beta-Ga2O3 was studied in PET-OMAD-S (machine-learned potential), where its mean lattice thermal conductivity at 300 K equals 15.74 W/(m K) and its mean lattice thermal conductivity at 300 K with a single isotope of each element equals 15.90 W/(m K). Experiment gives Ga2O3 (C2/m) a thermal conductivity of 21 W/(m K) (β). hexagonal RbLuTe2 in P63/mmc was studied in DFT (r2SCAN), where its mean lattice thermal conductivity at 300 K equals 2.260 W/(m K), its lattice thermal conductivity across the c axis at 300 K equals 2.720 W/(m K), its lattice thermal conductivity along the c axis at 300 K equals 1.340 W/(m K) and its mean lattice thermal conductivity at 300 K with a single isotope of each element equals 2.284 W/(m K). Within DFT (r2SCAN), MgZnO2 in R3m is found to have a mean lattice thermal conductivity at 300 K of 42.82 W/(m K), a lattice thermal conductivity across the c axis at 300 K of 48.19 W/(m K), a lattice thermal conductivity along the c axis at 300 K of 32.08 W/(m K) and a mean lattice thermal conductivity at 300 K with a single isotope of each element of 46.74 W/(m K). zincblende ZnSe was studied in PET-MAD-S 1.6 (machine-learned potential), where its mean lattice thermal conductivity at 300 K equals 22.01 W/(m K) and its mean lattice thermal conductivity at 300 K with a single isotope of each element equals 23.43 W/(m K). As measured, it has a thermal conductivity of 19 W/(m K) (sphalerite). Hg3Cd3SeTe5 in P3m1 was studied in DFT (r2SCAN) (remark: doubtful), where its mean lattice thermal conductivity at 300 K equals 0.898 W/(m K), its lattice thermal conductivity along the c axis at 300 K equals 0.770 W/(m K) and its mean lattice thermal conductivity at 300 K with a single isotope of each element equals 0.901 W/(m K). LiNbO3-type ZnTiO3 in R3c was studied in PET-OMAD-S+D3(BJ) (machine-learned potential), where its mean lattice thermal conductivity at 300 K equals 4.570 W/(m K), its lattice thermal conductivity across the c axis at 300 K equals 4.295 W/(m K), its lattice thermal conductivity along the c axis at 300 K equals 5.121 W/(m K) and its mean lattice thermal conductivity at 300 K with a single isotope of each element equals 4.603 W/(m K). 1T-ZrS2 was studied in PET-OMat-S+D3(BJ) (machine-learned potential), where its mean lattice thermal conductivity at 300 K equals 10.88 W/(m K), its lattice thermal conductivity across the c axis at 300 K equals 14.53 W/(m K), its lattice thermal conductivity along the c axis at 300 K equals 3.580 W/(m K) and its mean lattice thermal conductivity at 300 K with a single isotope of each element equals 11.07 W/(m K). Measurements on ZrS2 (P-3m1) find a thermal conductivity of 2.22 W/(m K). orthorhombic ordered CdS0.5Se0.5 in Pmm2 was studied in PET-MAD-S 1.6+D3(BJ) (machine-learned potential), where its mean lattice thermal conductivity at 300 K equals 4.943 W/(m K) and its mean lattice thermal conductivity at 300 K with a single isotope of each element equals 5.055 W/(m K). tetragonal CuGa5Te8 in P-42m was studied in PET-OMat-S (machine-learned potential), where its mean lattice thermal conductivity at 300 K equals 3.541 W/(m K), its lattice thermal conductivity across the c axis at 300 K equals 3.788 W/(m K), its lattice thermal conductivity along the c axis at 300 K equals 3.047 W/(m K) and its mean lattice thermal conductivity at 300 K with a single isotope of each element equals 3.596 W/(m K). Within DFT (PBEsol), tetragonal LaVO4 in I41/amd is found to have a mean lattice thermal conductivity at 300 K of 7.700 W/(m K), a lattice thermal conductivity across the c axis at 300 K of 6.817 W/(m K), a lattice thermal conductivity along the c axis at 300 K of 9.467 W/(m K) and a mean lattice thermal conductivity at 300 K with a single isotope of each element of 7.706 W/(m K). sphalerite (ZnS) was studied in DFT (r2SCAN) (remark: doubtful: two programs disagree under PBEsol), where its mean lattice thermal conductivity at 300 K equals 33.75 W/(m K) and its mean lattice thermal conductivity at 300 K with a single isotope of each element equals 38.42 W/(m K). Experiment gives ZnS (F-43m) a thermal conductivity of 0.26 W/(cm K), or 26 W/(m K) (zincblende, 300 K). Within PET-MAD-S 1.6+D3(BJ) (machine-learned potential), rhombohedral ordered Mg0.5Cd0.5S in R3m (at 1.5 GPa) is found to have a mean lattice thermal conductivity at 300 K of 11.11 W/(m K), a lattice thermal conductivity across the c axis at 300 K of 12.52 W/(m K), a lattice thermal conductivity along the c axis at 300 K of 8.295 W/(m K) and a mean lattice thermal conductivity at 300 K with a single isotope of each element of 11.48 W/(m K). Within DFT (r2SCAN), rhombohedral LiLaNCl in R3m is found to have a mean lattice thermal conductivity at 300 K of 3.597 W/(m K), a lattice thermal conductivity across the c axis at 300 K of 4.495 W/(m K), a lattice thermal conductivity along the c axis at 300 K of 1.800 W/(m K) and a mean lattice thermal conductivity at 300 K with a single isotope of each element of 3.621 W/(m K). ε-InSe (biaxially strained by -1.2% in the (0001) plane) was studied in PET-OMat-S+D3(BJ) (machine-learned potential), where its mean lattice thermal conductivity at 300 K equals 7.079 W/(m K), its lattice thermal conductivity across the c axis at 300 K equals 10.01 W/(m K), its lattice thermal conductivity along the c axis at 300 K equals 1.212 W/(m K) and its mean lattice thermal conductivity at 300 K with a single isotope of each element equals 7.212 W/(m K). In experiments on unstrained InSe (R3m), the thermal conductivity is 8.5 W/(m K) (in the basal plane, 295 K, beam-offset time-domain thermoreflectance). In experiments on unstrained InSe (γ, R3m), the thermal conductivity is 8.5 W/(m K) (in the basal plane) and the thermal conductivity is 0.76 W/(m K) (along c). Within PET-OMAD-S (machine-learned potential), orthorhombic GaAl2As2Sb in Imm2 (biaxially strained by +3.6% in the (010) plane) is found to have a mean lattice thermal conductivity at 300 K of 20.94 W/(m K) and a mean lattice thermal conductivity at 300 K with a single isotope of each element of 21.21 W/(m K). Within DFT (r2SCAN), cubic ZnTe in F-43m is found to have a mean lattice thermal conductivity at 300 K of 20.38 W/(m K) and a mean lattice thermal conductivity at 300 K with a single isotope of each element of 21.35 W/(m K). In the lab, ZnTe (F-43m) shows a thermal conductivity of 0.18 W/(cm K) (cubic, 300 K). tetragonal CuInSe2 in P-4m2 (biaxially strained by +1.5% in the (001) plane) was studied in PET-OMAD-S+D3(BJ) (machine-learned potential), where its mean lattice thermal conductivity at 300 K equals 6.323 W/(m K), its lattice thermal conductivity across the c axis at 300 K equals 6.888 W/(m K), its lattice thermal conductivity along the c axis at 300 K equals 5.194 W/(m K) and its mean lattice thermal conductivity at 300 K with a single isotope of each element equals 6.388 W/(m K). In the lab, unstrained CuInSe2 (I-42d) shows a thermal conductivity of 3.7 W/(m K) (298 K). In the lab, unstrained CuInSe2 (chalcopyrite, I-42d) shows a thermal conductivity of 3.7 W/(m K) (300 K) and a thermal conductivity of 0.09 W/(cm K). SnSi7 in Amm2 (+1.5% uniaxial strain along [001]) was studied in PET-MAD-S 1.6 (machine-learned potential), where its mean lattice thermal conductivity at 300 K equals 45.11 W/(m K) and its mean lattice thermal conductivity at 300 K with a single isotope of each element equals 49.88 W/(m K). Within PET-OMAD-S (machine-learned potential), cubic ordered Mg0.25Cd0.75O in P-43m is found to have a mean lattice thermal conductivity at 300 K of 9.366 W/(m K) and a mean lattice thermal conductivity at 300 K with a single isotope of each element of 9.706 W/(m K). Within DFT (r2SCAN), trigonal Li2HfF6 in P-31m is found to have a mean lattice thermal conductivity at 300 K of 3.782 W/(m K), a lattice thermal conductivity across the c axis at 300 K of 3.449 W/(m K) and a mean lattice thermal conductivity at 300 K with a single isotope of each element of 3.788 W/(m K). rhombohedral CaTiO3 in R3c was studied in DFT (PBEsol), where its mean lattice thermal conductivity at 300 K equals 4.691 W/(m K), its lattice thermal conductivity across the c axis at 300 K equals 4.473 W/(m K), its lattice thermal conductivity along the c axis at 300 K equals 5.128 W/(m K) and its mean lattice thermal conductivity at 300 K with a single isotope of each element equals 4.705 W/(m K). In experiments on CaTiO3 (Pnma), the thermal conductivity is 0.0473 W/(cm K) (317.8 K) and the thermal conductivity is 4.7 W/(m K) (ceramic, 298 K, 2.2% porosity). zincblende CdTe was studied in PET-OMat-S+D3(BJ) (machine-learned potential), where its mean lattice thermal conductivity at 300 K equals 5.316 W/(m K) and its mean lattice thermal conductivity at 300 K with a single isotope of each element equals 5.444 W/(m K). Experiment gives it a thermal conductivity of 5.85 W/(m K) (sphalerite, 300 K). Within PET-MAD-S 1.6+D3(BJ) (machine-learned potential), orthorhombic LaSeCl in Pnma is found to have a mean lattice thermal conductivity at 300 K of 2.318 W/(m K) and a mean lattice thermal conductivity at 300 K with a single isotope of each element of 2.340 W/(m K). Within PET-OMat-S (machine-learned potential), orthorhombic CdS in Pmmn is found to have a mean lattice thermal conductivity at 300 K of 3.732 W/(m K) and a mean lattice thermal conductivity at 300 K with a single isotope of each element of 3.779 W/(m K). In experiments on CdS (P63mc), the thermal conductivity is 20 W/(m K) (300 K, approximate).